When TiO2(B) (P = 6 GPa) is calculated with GFN1-xTB (tight binding) (remark: without LO-TO splitting), the highest-frequency Γ mode without LO–TO splitting is 792 cm⁻¹. Measurements on TiO2 (C2/m) find a highest zone-centre phonon of 857 cm⁻¹ (nanostructure, Raman spectroscopy).
We ran MACE-MPA-0 (machine-learned potential) on Sn2Cs2Cl3Br3 (Cm) (remark: without LO-TO splitting) and found that its highest-frequency Γ mode without LO–TO splitting is 218 cm⁻¹.